| crystal | space group | system | experimental value | functional | remark | result |
|---|---|---|---|---|---|---|
| Y2Pt2Sn | P4/mbm | - | - | GGA-PBEsol | without LO-TO splitting | ω$_{max}$(Γ) 193 cm⁻¹ |
| ZnHg$_2$Se$_2$Te | No. 1 | - | - | Stillinger-Weber (force field) | - | G$_H$ 21.17 GPa; modulus of elasticity (Hill average) 56.32 GPa; highest zone-center phonon frequency of the computed cell 303.4 cm⁻¹; alloy formation enthalpy from the P31m parent compounds Hg$_3$Se$_2$Te and Zn$_3$Se$_2$Te 5.103 meV/atom; Poisson's ratio (Voigt–Reuss–Hill average) 0.330; polycrystalline longitudinal elastic wave velocity v$_l$ 3.356 km/s |
| AuO (gold oxide) | No. 88 | (110) surface plane, 12.0 Å slab | - | r²SCAN | - | surface energy σ 0.80 J/m^2 |
| Co$_5$Ni intermetallic | No. 189 | (10$\bar{1}$0) surface plane, 11.1 Å slab | - | r²SCAN | - | average nearest-neighbour interatomic distance 2.400 Å; height difference between the highest and lowest nuclei in the film 9.732 Å; minimum interatomic distance 2.370 Å |
| Y3ScAl4 | P4/mmm | (110) surface, 9.9 Å film | - | HSE | - | mean density of states in a window of roughly ±0.2 eV centred on E$_F$ 0.414 states/eV per atom |
| In$_6$P$_2$AsSb$_3$ | No. 6 | Te on the Sb site (site 3 of 3), 1/6 substitution | - | r²SCAN | - | unit-cell edge length a 7.729 Å; b lattice parameter 4.452 Å; lattice parameter c 10.87 Å; doped-site bond distance d$_{avg}$, averaged over the 4 nearest neighbours 2.918 Å; atomic volume change ΔΩ/Ω$_0$ 1.308 % |
| ScHfMo$_4$ intermetallic | No. 216 | W on the Mo site, 1/16 substitution | - | BLYP | - | mean density of states in a window of roughly ±0.4 eV centred on E$_F$ 0.836 states/eV per atom |
| LaAuN | P4/nmm | neutral Au vacancy, 24-atom cell, from the pure elements | - | MS0 | doubtful: it includes the strain energy of another functional's geometry | formation enthalpy 0.56 eV |
| Ag$_8$SbAs$_2$ | No. 12 | - | - | PET-MAD-S 1.6 (machine-learned potential) | - | V/N 19.7 A^3/atom |
| W3MoS5Te3 | Cm | neutral Mo-on-Te antisite (site 3 of 3), 24-atom cell | - | r2SCAN+D3(BJ) | - | average nearest-neighbor outward relaxation at the defect site -0.106 Å; max. displacement of host atoms 0.134 Å |
| CaPt4P2 | P42/mnm | neutral Pt vacancy, 28-atom cell, from the pure elements | - | LAK | doubtful: it includes the strain energy of another functional's geometry | formation enthalpy 0.09 eV |
| ordered MoS$_{1.25}$Se$_{0.5}$Te$_{0.25}$ | No. 6 | freestanding sheet, layer number N = 1 | - | rVV10 | doubtful | ionization energy 5.44 eV |
| TeSe$_2$ | - | freestanding sheet | - | GGA-PBEsol | - | electron affinity (EA) 5.07 eV |
| Sr$_2$ScO$_3$F | No. 129 | neutral Sr vacancy defect (5-fold site), 28-atom host supercell | undoped Sr2ScO3F (K2MgF4-type layered perovskite, I4/mmm): band gap = 5.38 eV (powder, diffuse reflectance spectroscopy) | HSE | doubtful: the run may have ended in a false, metastable or unconverged electronic or spin state | computed width of the largest electronic gap close to E$_F$ 4.198 eV; computed ε(lowest unoccupied) − ε(highest occupied) 0.000 eV; highest spin magnetic moment among all atomic sites 0.340 μB |
| NbSn intermetallic | No. 63 | (010) surface plane, 10.2 Å slab | - | HSE | - | mean density of states in a window of roughly ±0.2 eV centred on E$_F$ 0.597 states/eV per atom |
| In$_5$NP$_3$As | No. 160 | - | - | GGA-PBEsol | - | V/N 23.8 A^3/atom |